Simulation summary

* Ni2UP2 (#139), V(Ni)^0 center, 25-atom cell: PBEsol average outward displacement of the defect's nearest neighbors -0.107 Å, largest displacement of a host atom 0.107 Å
* NbWIr2 (Pmmm), neutral Nb vacancy, 32-atom cell: r2SCAN+SOC DOS within ~0.4 eV of E_F 0.758 states/eV per atom
* PdF3 (P321): r2SCAN volume per atom 15.3 Å³/atom; vs measured: volume = 13.03 Å³/atom (diffraction)
* Cd2Be4Se5S (P1): PET-OMAD-S (machine-learned potential) polycrystalline transverse sound velocity 2.663 km s⁻¹, Debye characteristic temperature from elastic data 328.5 K